{"compound": "Cd2P3I(001) surface", "space_group": "C2/c", "system": "3.7 Å film", "method": "PBE+D3(BJ)", "calculated direct gap Eg,dir [eV]": 1.459, "observed": "bulk Cd2P3I (Cc): band gap = 1.83 eV"}
{"compound": "B20 OsSi(001) surface", "system": "7.2 Å film", "method": "r2SCAN", "work function φ [eV]": 4.9}
{"compound": "CdCl2", "space_group": "P-4m2", "system": "two-dimensional crystal, 3 layers", "method": "PBE0@PBE", "CBM depth below vacuum [eV]": 3.9}
{"compound": "Ga6P5As", "space_group": "P3m1", "system": "neutral phosphorus-site vacancy (VP) (site 3 of 5), 48-atom cell, from the pure elements", "method": "MACE-MPA-0 (machine-learned potential)", "defect formation energy [eV]": 2.7}
{"compound": "rucklidgeite (PbBi2Te4)", "method": "r²SCAN+rVV10", "calculated direct gap Eg,dir [eV]": 0.832}
{"compound": "t-Te(0001) surface", "system": "10.0 Å film", "method": "PBEsol+SOC", "surface energy γ [J/m2]": 0.5}
{"compound": "TiTaSi4(110) surface", "space_group": "C2/m", "system": "10.3 Å film", "method": "r2SCAN", "work function φ [eV]": 3.6}
{"compound": "Al2SeS", "space_group": "R3m", "system": "neutral sulfur-site vacancy (VS), 28-atom cell, from the pure elements", "method": "PBE+D3(BJ)", "defect formation energy [eV]": 3.9}